Simulation summary

HSE06 run on PbTa2O6 (lead metatantalate) (space group C2/c, monoclinic) finished: theoretical band gap = 4.47 eV
HSE06 run on hexagonal GaTe (space group P63/mmc) finished: theoretical minimum direct band gap = 1.48 eV [experiment: GaTe (P63/mmc): smallest direct gap 1.45 eV (film, optical transmission)]
r2SCAN, with independent particles run on ErFeIr (space group Imma, orthorhombic) finished: optical constant k of the film at 193 nm = 1.90, optical constant n of the film at a wavelength of 193 nm = 1.53, thickness for OD 3 at 193 nm = 57 nm
r2SCAN+rVV10 run on ordered In0.75Al0.25As(331) (space group P-43m, cubic) (remark: may be polar) finished: γ_surf = 0.94 J/m^2